DFT results

1. Fe2GaB2 (Cmmm): r²SCAN formation energy -0.14 eV/atom
2. rhombohedral SnSbAs₂ (R3m): r²SCAN formation energy 0.01 eV/atom
3. monoclinic LiMnO2 (C2/m): r²SCAN+U+rVV10 formation energy -2.16 eV/atom [experiment: LiMnO2 (Pmmn): formation enthalpy = -839.4 kJ/mol, or -2.175 eV/atom (powder, 300 K)]
4. tetragonal GdRh₅Tl₄ (P4/m): r²SCAN formation energy -0.17 eV/atom
5. triclinic TaTe₂Br₆ (P1̄): r²SCAN+rVV10 formation energy -0.72 eV/atom
6. cubic Li₂MgAl (Fm3̄m): GGA-PBE formation energy -0.11 eV/atom
7. monoclinic PtPoO₄ (C2/m): r²SCAN+rVV10 formation energy -0.76 eV/atom
8. trigonal KFe₃VO₇ (P3): r²SCAN formation energy -1.98 eV/atom
9. NiMn2O4 (P4122): r²SCAN formation energy -1.84 eV/atom
10. trigonal Ge₂As₂Te₅ (P3̄m1): r²SCAN+D4 formation energy 0.00 eV/atom
11. rhombohedral NaTlF₂ (R3̄m): r²SCAN formation energy -2.36 eV/atom
12. triclinic HgAuF₄ (P1̄): r²SCAN formation energy -1.28 eV/atom
13. orthorhombic NiP₂ (Pnnm): r²SCAN formation energy -0.44 eV/atom [experiment: NiP2 (C2/c): formation enthalpy = -30.9 kcal/mol (298 K)]
14. hexagonal YPdAs (P6₃mc): r²SCAN formation energy -1.29 eV/atom
15. LiMnSn2S6 (C2/m): GGA-PBE formation energy -0.60 eV/atom
16. monoclinic NaCu₂InI₆ (C2): r²SCAN+rVV10 formation energy -0.59 eV/atom